Q: What does PBE+D3 give for Sb2 Te3 (space group R-3m) (4 GPa) (remark: without LO-TO splitting)?
A: The highest optical phonon frequency at Γ is 170 cm^-1.
In experiments on Sb2 Te3 (rhombohedral, R-3m) at ambient pressure, the highest zone-centre phonon is 165 cm⁻¹ (Raman spectroscopy).